Calculations on Cd5ZnS5Te (space group P3m1) with r2SCAN meta-GGA yield a volume of 25.8 Å³ per atom.
With PET-OMat-S (machine-learned potential), we obtain for GaSbO₄ (space group C2/m, no. 12) a volume of 12.9 Å³ per atom.
With r2SCAN meta-GGA, we obtain for LaPdCuCd (space group R3m, no. 160) a volume of 21.6 Å³ per atom.
Experiment gives Mo2N (I41/amd) a volume of 11.76 Å³/atom (diffraction). Calculations on Mo₂N (space group P4₂/mnm, no. 136) with DFT (PBEsol) yield a volume of 12.1 Å³ per atom.
Calculations on MoW (space group P4/nmm, no. 129) with r2SCAN meta-GGA yield a volume of 15.8 Å³ per atom.
Calculations on RhPt3 (space group Pm-3m) with r2SCAN meta-GGA yield a volume of 14.9 Å³ per atom.
Experimentally, Cr2B (I4/mcm) has a volume of 9.67 Å³/atom (diffraction). With SevenNet-0 (machine-learned potential), we obtain for Cr₂B (space group I4/mcm, no. 140) a volume of 9.4 Å³ per atom.
With SevenNet-0 (machine-learned potential), we obtain for ScTaC₂ (space group Pmmn, no. 59) (-1% uniaxial strain along [100]) a volume of 11.9 Å³ per atom.
With TM, we obtain for BaAgLiSe₂ (space group Cmme, no. 67) a volume of 24.3 Å³ per atom.
Calculations on Sr₂PdLiAs₂ (space group P-6m2, no. 187) (+0.5% uniaxial strain along [010]) with DFT (PBEsol) yield a volume of 23.0 Å³ per atom.
With PET-OMat-S (machine-learned potential), we obtain for Zr2CoNiSi2 (space group C2/m) (-1.5% uniaxial strain along [100]) a volume of 14.8 Å³ per atom.
Measurements on unstrained ZnSnAs2 (I-42d) find a volume of 25.04 Å³/atom (diffraction). With N12, we obtain for chalcopyrite ZnSnAs₂ (-0.75% biaxial strain in the (001) plane) a volume of 24.9 Å³ per atom.